{"formula": "rock-salt ZrN", "sg": "Fm-3m", "case": "+3% biaxial strain in the (111) plane, other dimensions held", "measured": "ZrN (Fm-3m): plasma energy 7.66 eV (film, 295 K, Drude-Lorentz fit to published optical spectra), plasma energy 8.08 eV (film, Drude-Lorentz fit to a published dielectric function)", "xc": "PBEsol", "N(E) within ~0.2 eV of EF [states/eV per atom]": 0.344, "mean magnitude of the group velocity on the Fermi surface [10⁵ m/s]": 9.724, "Drude plasma energy ħω_p averaged over directions [eV]": 8.448, "ωp (basal plane) [eV]": 8.428, "ħω_p,c [eV]": 8.487, "⟨ρλ⟩ (orientational average) [10⁻¹⁶ Ω m²]": 6.925}
{"formula": "MgAuCuGa", "sg": "F-43m", "xc": "LDA (VWN)", "N(E) within ~0.2 eV of EF [states/eV per atom]": 0.233, "mean magnitude of the group velocity on the Fermi surface [10⁵ m/s]": 11.99}
{"formula": "V3CuN", "sg": "Pm-3m", "xc": "optB86b-vdW", "N(E) within ~0.2 eV of EF [states/eV per atom]": 1.032}
{"formula": "Heusler ScNi2Sn", "sg": "Fm-3m", "xc": "LDA", "N(E) within ~0.2 eV of EF [states/eV per atom]": 0.649, "mean magnitude of the group velocity on the Fermi surface [10⁵ m/s]": 3.764}
{"formula": "AuInSb2", "sg": "P4/mmm", "xc": "N12", "N(E) within ~0.2 eV of EF [states/eV per atom]": 0.512, "C11 [GPa]": 42.98, "C12 [GPa]": 63.22, "C13 [GPa]": 45.16, "C33 [GPa]": 46.65, "C44 [GPa]": 16.74}
{"formula": "LaPt3Al2", "sg": "P6/mmm", "xc": "vdW-DF-C09", "N(E) within ~0.2 eV of EF [states/eV per atom]": 0.332}
{"formula": "β-Sn", "sg": "I41/amd", "case": "-1% uniaxial strain along [001]", "xc": "HSE06", "N(E) within ~0.2 eV of EF [states/eV per atom]": 0.414, "mean magnitude of the group velocity on the Fermi surface [10⁵ m/s]": 14.46, "total energy per atom referenced to zero strain [meV atom⁻¹]": 0.577, "axial stress under uniaxial loading (tensile positive) [GPa]": -0.924}
{"formula": "CsCl-type TiRu", "case": "-4.5% uniaxial strain along [111], other dimensions held", "xc": "PBEsol", "N(E) within ~0.2 eV of EF [states/eV per atom]": 0.252, "mean magnitude of the group velocity on the Fermi surface [10⁵ m/s]": 7.668, "total energy per atom referenced to zero strain [meV atom⁻¹]": 35.69, "axial stress under uniaxial loading (tensile positive) [GPa]": -19.15}
{"formula": "GeTe2", "sg": "P63mc", "xc": "rVV10", "remark": "doubtful", "N(E) within ~0.2 eV of EF [states/eV per atom]": 0.777}
{"formula": "NbMoGe2Si2", "sg": "Amm2", "xc": "r2SCAN+SOC", "N(E) within ~0.2 eV of EF [states/eV per atom]": 0.286}
{"formula": "TiNiCoAl", "sg": "F-43m", "xc": "WC", "N(E) within ~0.2 eV of EF [states/eV per atom]": 0.910, "mean magnitude of the group velocity on the Fermi surface [10⁵ m/s]": 2.684}
{"formula": "LaSc2Ga2", "sg": "I4/mmm", "xc": "PBEsol+SOC", "N(E) within ~0.2 eV of EF [states/eV per atom]": 0.892}
{"formula": "CaTiPt2Sn", "sg": "I-4m2", "xc": "r2SCAN+SOC", "N(E) within ~0.2 eV of EF [states/eV per atom]": 0.699}
{"formula": "IrNi3", "sg": "Pm-3m", "xc": "HSE06", "N(E) within ~0.2 eV of EF [states/eV per atom]": 0.805}
{"formula": "CdTe", "sg": "P63/mmc", "xc": "r2SCAN", "N(E) within ~0.2 eV of EF [states/eV per atom]": 0.212, "mean magnitude of the group velocity on the Fermi surface [10⁵ m/s]": 3.880}
{"formula": "Al5Ga", "sg": "Cmmm", "case": "on the lattice of Al5Si", "xc": "OFR2", "N(E) within ~0.2 eV of EF [states/eV per atom]": 0.376}
{"formula": "LiMgPtSb", "sg": "F-43m", "xc": "HSE06", "N(E) within ~0.2 eV of EF [states/eV per atom]": 0.077}
{"formula": "RuPdP", "sg": "F-43m", "xc": "PBEsol", "N(E) within ~0.2 eV of EF [states/eV per atom]": 0.393, "mean magnitude of the group velocity on the Fermi surface [10⁵ m/s]": 7.155, "Hill shear modulus [GPa]": 93.14, "polycrystalline Young's modulus (Hill) [GPa]": 246.9, "C11 [GPa]": 466.9, "C12 [GPa]": 120.7}
{"formula": "CdLa3O", "sg": "Pm-3m", "case": "+2% uniaxial strain along [110], other dimensions held", "xc": "r2SCAN", "remark": "doubtful", "N(E) within ~0.2 eV of EF [states/eV per atom]": 0.638}
{"formula": "CrSnO2", "sg": "P6_3/mmc", "case": "+1.5% biaxial strain in the (11-20) plane", "xc": "HSE06", "N(E) within ~0.2 eV of EF [states/eV per atom]": 0.084, "degree of spin polarisation around EF [%]": -0.53, "maximum local spin moment [Bohr magnetons]": 2.669, "total energy per atom referenced to zero strain [meV atom⁻¹]": 5.410, "avg. in-plane stress (+ = tension) [GPa]": 4.694}
{"formula": "B19 WIr", "case": "+0.75% biaxial strain in the (100) plane", "xc": "WC", "N(E) within ~0.2 eV of EF [states/eV per atom]": 0.632, "mean magnitude of the group velocity on the Fermi surface [10⁵ m/s]": 5.666}
{"formula": "Co5Ni", "sg": "P4/mmm", "case": "on the lattice of Rh5Ni", "xc": "AM05", "N(E) within ~0.2 eV of EF [states/eV per atom]": 1.405, "degree of spin polarisation around EF [%]": -75.01, "maximum local spin moment [Bohr magnetons]": 1.829}
{"formula": "Co3Si", "sg": "Pm-3m", "case": "+1.5% biaxial strain in the (111) plane, other dimensions held", "xc": "HISS", "N(E) within ~0.2 eV of EF [states/eV per atom]": 0.148, "degree of spin polarisation around EF [%]": 74.84, "maximum local spin moment [Bohr magnetons]": 1.730, "total energy per atom referenced to zero strain [meV atom⁻¹]": 6.578, "avg. in-plane stress (+ = tension) [GPa]": 5.825}
{"formula": "Nb4VC2N3", "sg": "P-6m2", "xc": "LDA", "N(E) within ~0.2 eV of EF [states/eV per atom]": 0.504}